## SrLu2O4 [Cmcm]
r2SCANh results
calculated band gap: 4.41 eV

## NaSr<sub>2</sub>LaTe<sub>4</sub> [P2/m]
DFT (r2SCAN) results
calculated band gap: 1.42 eV

## ordered Rb<sub>0.5</sub>Li<sub>0.5</sub>Cl [Cmcm]
r2SCAN0 results
calculated band gap: 7.65 eV

## Li<sub>3</sub>MgTaO<sub>5</sub> [P-1], start: r²SCAN
GW (G₀W₀@r2SCAN) results
calculated band gap: 7.23 eV

## NiAs<sub>2</sub>O<sub>6</sub> [P-31m]
DFT (r2SCAN) results
calculated band gap: 2.94 eV

## P<sub>2</sub>Te<sub>2</sub>O<sub>9</sub> [Cc]
hybrid DFT (HSE06) results
calculated band gap: 5.09 eV
experiment: band gap 4.3 eV

## Cs2LiAlF6 [Fm-3m]
PBE0 results
calculated band gap: 9.95 eV

## Mg<sub>2</sub>HfZrN<sub>4</sub> [Imma]
DFT (r2SCAN) results
calculated band gap: 1.18 eV

## Ag<sub>2</sub>SrGeSe<sub>4</sub> [I222]
hybrid DFT (HSE06) results
calculated band gap: 0.79 eV

## Ni<sub>4</sub>O<sub>3</sub>F<sub>2</sub> [P-3m1]
DFT (PBE) results
calculated band gap: 1.28 eV

## Sr<sub>3</sub>Mn<sub>2</sub>O<sub>6</sub> [R-3m]
r2SCAN+U results
calculated band gap: 1.62 eV

## LaIrSi [P2<sub>1</sub>3]
hybrid DFT (HSE06) results
calculated band gap: 0.00 eV
experiment: band gap 0 eV (a metal, no gap)